Computed values

With r2SCAN shifted to the HSE06 gap+SOC, we obtain for Na3AcBi2Se6 (C2/m) a refractive index at 589 nm (nearly perpendicular to the ab plane) of 3.49, a refractive index at 589 nm (along b) of 4.03 and a refractive index at 589 nm (at 3° from a) of 4.04.

With r2SCAN shifted to the HSE06 gap, we obtain for ordered SrZr$_{0.2}$Ti$_{0.8}$O$_{3}$ (No. 65) a refractive index at 589 nm (along a) of 2.25, a refractive index at 589 nm (along b) of 2.25 and a refractive index at 589 nm (along c) of 2.24.

Calculations on NaInNpBr$_{6}$ (sodium indium neptunium bromide) (No. 163) with r2SCAN+rVV10 shifted to the HSE06 gap yield a refractive index at 589 nm (across c) of 1.70 and a refractive index at 589 nm (along c) of 1.44.

Calculations on Br$_{2}$Cs$_{2}$F$_{2}$Pd (No. 25) with r2SCAN+rVV10 shifted to the HSE06 gap yield a refractive index at 589 nm (along a) of 1.64, a refractive index at 589 nm (along b) of 1.85 and a refractive index at 589 nm (along c) of 1.79.

Calculations on KCeGeSe4 (P21) with r2SCAN+rVV10 shifted to the HSE06 gap yield a refractive index at 589 nm (perpendicular to the ab plane) of 2.27, a refractive index at 589 nm (along b) of 2.39 and a refractive index at 589 nm (along a) of 2.41.

Calculations on Ra$_{3}$CaTa$_{2}$O$_{9}$ (radium calcium tantalum oxide) (No. 164) with r2SCAN shifted to the HSE06 gap yield a refractive index at 589 nm (across c) of 2.08 and a refractive index at 589 nm (along c) of 2.05.

With r2SCAN shifted to the HSE06 gap, we obtain for RbScPb (P4/nmm) a refractive index at 589 nm (across c) of 3.72 and a refractive index at 589 nm (along c) of 3.00.

Calculations on Cs3TlAu6S5 (P31m) with r2SCAN+rVV10 shifted to the HSE06 gap yield a refractive index at 589 nm (across c) of 2.48 and a refractive index at 589 nm (along c) of 2.25.

With r2SCAN+rVV10 shifted to the HSE06 gap, we obtain for C6H8Cl2N4O8 (P21/c) a refractive index at 589 nm (at 48° from a) of 1.56, a refractive index at 589 nm (along b) of 1.79 and a refractive index at 589 nm (at 23° from c) of 1.84.

Measurements on LiNiO4P (Pnma) find a refractive index of 1.709 (single crystal, at 632.8 nm, middle principal value, Brewster angle). With r2SCAN+U shifted to the HSE06 gap, we obtain for olivine LiNiO$_{4}$P a refractive index at 589 nm (along a) of 1.73, a refractive index at 589 nm (along b) of 1.71 and a refractive index at 589 nm (along c) of 1.74.

With r2SCAN shifted to the HSE06 gap, we obtain for RbLuMo$_{2}$O$_{8}$ (rubidium lutetium molybdenum oxide) (No. 164) a refractive index at 589 nm (across c) of 1.82 and a refractive index at 589 nm (along c) of 1.86.

Calculations on Cs$_{2}$RbGaBr$_{4}$ (cesium rubidium gallium bromide) (No. 74) with r2SCAN+rVV10 shifted to the HSE06 gap yield a refractive index at 589 nm (along a) of 1.80, a refractive index at 589 nm (along b) of 1.82 and a refractive index at 589 nm (along c) of 1.82.

Calculations on α-FeP4 (P21/c) with r2SCAN shifted to the HSE06 gap yield a refractive index at 589 nm (nearly perpendicular to the bc plane) of 4.15, a refractive index at 589 nm (at 7° from c) of 4.19 and a refractive index at 589 nm (along b) of 4.22.

Calculations on SmMoO4Br (P-1) with r2SCAN shifted to the HSE06 gap yield a refractive index at 589 nm (along b) of 1.96, a refractive index at 589 nm (nearly perpendicular to the bc plane) of 2.09 and a refractive index at 589 nm (at 18° from c) of 2.13.

Calculations on Ba$_{5}$Dy$_{8}$Zn$_{4}$O$_{21}$ (barium dysprosium zinc oxide) (No. 87) with r2SCAN shifted to the HSE06 gap yield a refractive index at 589 nm (across c) of 2.02 and a refractive index at 589 nm (along c) of 2.01.

With r2SCAN+rVV10 shifted to the HSE06 gap, we obtain for Br6 Cs2 Th1 (P-3m1) a refractive index at 589 nm (across c) of 1.86 and a refractive index at 589 nm (along c) of 1.84.

With r2SCAN+rVV10 shifted to the HSE06 gap, we obtain for NaHg2GaCl4 (P1) a refractive index at 589 nm (nearly perpendicular to the ab plane) of 1.96, a refractive index at 589 nm (at 30° from b) of 2.03 and a refractive index at 589 nm (at 3° from a) of 2.28.

Calculations on GdNb$_{2}$O$_{6}$ (gadolinium niobium oxide) (No. 2) with r2SCAN shifted to the HSE06 gap yield a refractive index at 589 nm (at 19° from c) of 1.02, a refractive index at 589 nm (at 46° from a) of 1.88 and a refractive index at 589 nm (at 44° from b) of 2.00.

With r2SCAN+rVV10 shifted to the HSE06 gap, we obtain for Rb2TiI4F2 (C2/m) a refractive index at 589 nm (at 30° from a) of 1.83, a refractive index at 589 nm (at 43° from c) of 2.72 and a refractive index at 589 nm (along b) of 3.42.

Calculations on C$_{14}$H$_{20}$N$_{2}$O$_{10}$ (No. 2) with r2SCAN+rVV10 shifted to the HSE06 gap yield a refractive index at 589 nm (at 33° from c) of 1.60, a refractive index at 589 nm (at 41° from a) of 1.76 and a refractive index at 589 nm (at 24° from b) of 1.81.

Calculations on NaH2SI (Pmma) with r2SCAN+rVV10 shifted to the HSE06 gap yield a refractive index at 589 nm (along a) of 1.73, a refractive index at 589 nm (along b) of 1.83 and a refractive index at 589 nm (along c) of 1.89.

Calculations on C$_{6}$Cl$_{2}$N$_{4}$S$_{2}$ (No. 14) with r2SCAN+rVV10 shifted to the HSE06 gap yield a refractive index at 589 nm (at 43° from a) of 1.96, a refractive index at 589 nm (along b) of 1.91 and a refractive index at 589 nm (at 29° from c) of 2.33.

Calculations on C$_{22}$H$_{24}$La$_{2}$O$_{16}$ (No. 2) with r2SCAN+rVV10 shifted to the HSE06 gap yield a refractive index at 589 nm (at 17° from a) of 1.57, a refractive index at 589 nm (at 31° from b) of 1.78 and a refractive index at 589 nm (at 29° from c) of 1.80.

Calculations on ordered MgW$_{0.5}$Mo$_{0.5}$N$_{2}$ (No. 187) with r2SCAN shifted to the HSE06 gap yield a refractive index at 589 nm (across c) of 3.83 and a refractive index at 589 nm (along c) of 2.76.